Q: What does OFR2 give for GePb3 [#59]?
A: The electronic DOS in a window of about ±0.2 eV centered on the Fermi energy is 0.253 states/eV per atom.

Q: What does RS-DDH give for C6H4F4Br2P2 [#2] (at 1.5 GPa)?
A: The theoretical Eg^dir is 4.928 eV.

Task: estimate the HSE06+BSE result for Ne [Fm-3m].
Answer: electron–hole binding energy of the lowest direct excitonic state 3.974 eV, optical gap (lowest bright exciton) 10.68 eV and refractive index at 589 nm including excitonic effects 1.160
Experimentally, Ne (Fm-3m) has an exciton binding of 4.22 eV (by optical transmission, on a film).

Task: estimate the r2SCAN result for Au3In [Pmmn] (+2.25% shear strain between [010] and [100]).
Answer: theoretical band gap 0.00 eV

Q: What does HSEsol give for Cu2KCsC4 [#123] (+1% biaxial strain in the (001) plane)?
A: The theoretical Eg^dir is 3.076 eV.

Task: estimate the HSE06 result for KUF6 [R-3] (remark: doubtful).
Answer: softest optical mode frequency at q = 0 (negative if unstable) 47.88 cm^-1

Q: What does PBEsol give for SrBaZrVO6 [F-43m]?
A: The net magnetization is 0.10 μB/atom.

Q: What does MS-B86bl give for Cu5Mo [#189] (remark: doubtful: it includes the strain energy of another functional's geometry)?
A: The formation energy per atom is 0.22 eV/atom.